Computed values

Q: What does GGA-PBEsol give for Ga5AlN3As3 (space group P31m, trigonal)?
A: The atomic volume is 16.5 Å^3/atom.

Q: What does HSE06 hybrid DFT give for Ta6Nb (space group R-3, rhombohedral)?
A: The atomic volume is 18.1 Å^3/atom.

Task: estimate the r2SCAN meta-GGA result for Zr2TiNi4Ge4 (space group Immm, orthorhombic).
Answer: atomic volume 14.6 Å^3/atom

Q: What does r2SCAN meta-GGA give for Ga2STe2 (space group Cm, monoclinic)?
A: The atomic volume is 29.2 Å^3/atom.

Task: estimate the r2SCAN meta-GGA result for CaCoC (space group P4/nmm).
Answer: atomic volume 15.4 Å^3/atom

Q: What does r2SCAN meta-GGA give for HfCo2Ga5 (space group I4/mmm, tetragonal)?
A: The atomic volume is 14.2 Å^3/atom.

Q: What does r2SCAN meta-GGA give for MgBeSi2P4 (space group I-4, tetragonal)?
A: The atomic volume is 18.7 Å^3/atom.

Q: What does GGA-PBEsol give for TiZr2N (space group C2/m, monoclinic)?
A: The atomic volume is 16.4 Å^3/atom.

Task: estimate the MS-B86bl result for HfZrIr2W2 (space group Imm2, orthorhombic).
Answer: atomic volume 17.3 Å^3/atom

Q: What does PET-OMAD-S (machine-learned potential) give for CaSb (space group R3m, rhombohedral)?
A: The atomic volume is 31.8 Å^3/atom.

Q: What does r2SCAN meta-GGA give for Al4NAsBiSb (space group Pm, monoclinic)?
A: The atomic volume is 23.9 Å^3/atom.

Task: estimate the PET-OMAD-S (machine-learned potential) result for MoIr3 (space group P63/mmc, hexagonal).
Answer: atomic volume 14.2 Å^3/atom
In the lab, it shows a volume of 14.29 Å³/atom (diffraction).

Q: What does MS-PBEl give for Zr3AuN (space group Pm-3m, cubic)?
A: The atomic volume is 17.6 Å^3/atom.

Q: What does r2SCAN+rVV10 give for InAuNiSn (space group C2/m, monoclinic)?
A: The atomic volume is 19.3 Å^3/atom.

Task: estimate the GGA-PBEsol result for HfTi3W4As8 (space group Cm, monoclinic).
Answer: atomic volume 16.6 Å^3/atom

Q: What does HSE06 hybrid DFT give for BeAs2 (space group P21/c)?
A: The atomic volume is 19.2 Å^3/atom.

Task: estimate the PET-OMAD-S (machine-learned potential) result for CuGeP2 (space group I-42d, tetragonal).
Answer: atomic volume 18.3 Å^3/atom

Task: estimate the r2SCAN meta-GGA result for Na2LiBa3SbBi2 (space group Amm2).
Answer: atomic volume 35.8 Å^3/atom

Q: What does rVV10 give for S (space group P3221) (remark: doubtful: it relaxed to a cell whose proportions differ from the given one's by over 8%)?
A: The atomic volume is 24.2 Å^3/atom.
When S (Fddd) is measured, the volume is 25.52 Å³/atom (diffraction).

Q: What does r2SCAN meta-GGA give for Ru4Sb3AsS4 (space group P1, triclinic)?
A: The atomic volume is 18.0 Å^3/atom.

Q: What does r2SCAN+D3(BJ) give for SbSe2 (space group C2/m, monoclinic)?
A: The atomic volume is 28.2 Å^3/atom.

Q: What does r2SCAN meta-GGA give for Pd2NiAu (space group P4/mmm, tetragonal)?
A: The atomic volume is 14.6 Å^3/atom.

Task: estimate the GGA-PBEsol result for CsBeF3 (space group P212121, orthorhombic).
Answer: atomic volume 18.5 Å^3/atom
In experiments on CsBeF3 (Pnma), the volume is 18.54 Å³/atom (diffraction).

Task: estimate the r2SCAN meta-GGA result for BaSrPtO3 (space group C2/m, monoclinic).
Answer: atomic volume 16.4 Å^3/atom

Task: estimate the r2SCAN meta-GGA result for CdAuSn (space group F-43m, cubic).
Answer: atomic volume 23.5 Å^3/atom

Task: estimate the SevenNet-0 (machine-learned potential) result for MgZn6Ga2 (space group Immm, orthorhombic).
Answer: atomic volume 17.0 Å^3/atom

Task: estimate the SevenNet-l3i5 (machine-learned potential) result for SrTe (space group P63/mmc, hexagonal).
Answer: atomic volume 38.8 Å^3/atom

Task: estimate the MACE-MPA-0 (machine-learned potential) result for Sr3MnN3 (space group P63/m, hexagonal).
Answer: atomic volume 19.3 Å^3/atom

Task: estimate the CHGNet 0.3.0 (machine-learned potential) result for TiCrAs (space group P-62m, hexagonal).
Answer: atomic volume 14.4 Å^3/atom

Task: estimate the rVV10 result for CoC4N2H8O4 (space group C2/m).
Answer: atomic volume 8.7 Å^3/atom
When CoC4N2H8O4 (C2/m) is measured, the volume is 8.70 Å³/atom (120 K, diffraction).

Q: What does GGA-PBEsol give for Cu2AlGaSe2Te2 (space group C2, monoclinic)?
A: The atomic volume is 24.1 Å^3/atom.

Task: estimate the GGA-PBEsol result for Bi3SbV4O16 (space group P2, monoclinic).
Answer: atomic volume 13.1 Å^3/atom